Simulation summary

LDA gives a (101̄0)-oriented surface of dhcp Al (P6₃/mmc) (4.9 Å film) a work function of 4.03 eV. As measured, Al (phase not stated) has a work function of 4.28 eV (polycrystal or average over low-index faces).

LDA predicts that Cd2SnO4 (Pbam) has a theoretical smallest direct gap of 0.357 eV.

GGA-PBE gives a (001)-oriented surface of ScAlO₃ perovskite (Pnma) (5.0 Å film) a theoretical smallest direct gap of 3.176 eV.

GGA-PBEsol predicts that orthorhombic CoTe₂ (remark: doubtful) has a magnetic moment of 0.11 μB per atom.

PBE+rVV10L gives Hf1 O6 Ru1 Sr2 (I4/m) a density of states within about 0.4 eV of the Fermi level of 0.289 states/eV per atom, a spin polarisation near the Fermi level of -72.26 % and a largest spin moment on one atom of 1.399 μB.

GGA-PBE predicts that Ge1 S1 Se1 Sn1 (Pm) has a theoretical smallest direct gap of 1.030 eV.

LDA gives a (112̄0)-oriented surface of Ir1 Li2 O6 Re1 (R3̄) (7.7 Å film) a work function of 5.79 eV.

SevenNet-l3i5 (machine-learned potential) gives a Ge-on-Ga substitution (GeGa) in CuPt-ordered GaAlAs₂ (1 in 7) a substitution energy of 0.87 eV.

LDA predicts that the (110) surface of rock-salt HfN (Fm-3m) (9.5 Å film) has a surface energy of 3.20 J/m².

GGA-PBEsol gives a C-on-N substitution (CN) in N1 Ti1 (1 in 16) a density of states within about 0.4 eV of the Fermi level of 0.391 states/eV per atom.

MACE-MPA-0+D3(BJ) (machine-learned potential) gives Al1 In1 N2 (Pmn2₁) a bulk modulus of 147 GPa.

PET-OMAD-S (machine-learned potential) predicts that Mg8TeS3Se4 (R-3m) has a formation energy of -1.25 eV per atom.

HSE predicts that a (112̄0)-oriented surface of Ba1 Hf1 N2 (R3m) (7.3 Å film) has an electron affinity of 2.09 eV.

PBE+D3 gives a neutral interstitial O atom (Oᵢ) in As2 B1 In1 (P3m1) (36-atom cell) a density of states within about 0.4 eV of the Fermi level of 0.172 states/eV per atom.

r2SCAN+rVV10 gives a (010)-oriented surface of Co1 Fe3 Ni1 Pd1 (Amm2) (5.3 Å film) a magnetic moment of 1.98 μB per atom.

GGA-PBE gives a (112̄0)-oriented surface of Al5 As4 P1 (R3m) (8.0 Å film) a surface energy of 0.72 J/m².

GGA-PBEsol gives PdSn4 (Ccce) a volume of 23.6 Å³ per atom. Experimentally, it has a volume of 23.55 Å³/atom (diffraction).

r²SCAN gives a neutral Y-site vacancy (VY) in M'-YTaO₄ (24-atom cell) a theoretical widest gap near the Fermi level of 3.008 eV and a theoretical gap between filled and empty levels of 0.723 eV. Measurements on YTaO4 (P2/c) find an optical gap of 5.1 eV (at an unstated temperature, from absorption and luminescence, on a powder).

GGA-PBE predicts that a (100)-oriented surface of Ge1 Mg1 Mn1 (P4/nmm) (9.7 Å film) has a mean distance to the nearest neighbour of 2.566 Å, a distance between the film's outermost nuclei of 8.072 Å and a shortest distance between two atoms of 2.430 Å.

PW91 gives a (100)-oriented surface of Cl3 I2 Na5 (C2/m) (18.4 Å film) a surface energy of 0.26 J/m².

GGA-PBE gives the (010) surface of VW2Ge2Si4 (Fmmm) (15.9 Å film) a density of states within about 0.2 eV of the Fermi level of 0.544 states/eV per atom.

GGA-PBE gives Mg substituting for Na (site 2 of 2) in Na2TaNbO6 (R3) (1 in 6) (remark: doubtful) a net spin moment of the cell of 0.250 μB and a largest spin moment on one atom of 0.075 μB.

HSE06@PBE predicts that a two-dimensional structure of CdI2-type HfS₂ (1 layer) has an electron affinity of 4.76 eV.

GGA-PBE predicts that a (110)-oriented film of Co1 Hf1 Si1 (about 8 Å thick (on the ordered crystal's own axes), with Pt for the outermost Co) has a theoretical band gap of 0.00 eV.

GGA-PBEsol gives a (100)-oriented surface of Cu1 S2 Sb1 (Pmn2₁) (3.9 Å film) a work function of 4.43 eV. Experiment gives Cu1 S2 Sb1 (Pnma) a work function of 4.86 eV (UPS).

TASK predicts that double perovskite Ba₂CaMoO₆ (remark: doubtful) has an electron effective mass of 1.03 electron masses.

SevenNet-l3i5 (machine-learned potential) gives Al2 As3 In2 P1 (Amm2) a transverse speed of sound in a polycrystal of 2.574 km/s and an elastic Debye temperature of 289.8 K.

r2SCAN+rVV10 gives an Ag-on-Sr substitution (AgSr) in As2 C1 Sc2 Sr2 (P6̄m2) (1 in 8) a density of states within about 0.4 eV of the Fermi level of 0.271 states/eV per atom.

GGA-PBE predicts that a (010)-oriented film of N2 O1 Si2 (about 8 Å thick, with Sb for the outermost N) has an ionization energy of 4.13 eV.

LDA gives a (100)-oriented surface of Ge1 Si2 Sn1 (Pmma) (8.0 Å film, hydrogen-capped) a theoretical band gap of 0.39 eV.

GGA-PBEsol predicts that Al1 B5 Ga1 In1 N8 (Pm) has an electron effective mass of 0.76 electron masses.

GGA-PBEsol gives a neutral O-site vacancy (VO) in rutile-type RuO₂ (24-atom cell, O-rich) a formation energy of 3.91 eV.